First-principles data

Compound  Symmetry  System  Method  Result  experiment
GaCoB₂O₆  R3̄, No. 148  FM  CAM-B3LYP  theoretical band gap 5.59 eV  -
orpiment (As2S3)  P21/c  -2% biaxial strain in the (010) plane  r2SCAN+D3(BJ)  volume 22.8 Å³ per atom  unstrained As2S3 (P21/c): volume = 23.14 Å³/atom (diffraction)
Ti3RuZn2  P4/mmm  +3% uniaxial strain along [001]  r2SCAN meta-GGA  mean transverse strain -0.962 %  -
titanium nitride bromide  R3̄m, No. 166  (0001)-plane biaxial strain: -0.75%  r2SCAN+D3(BJ)  theoretical smallest direct gap 1.447 eV  -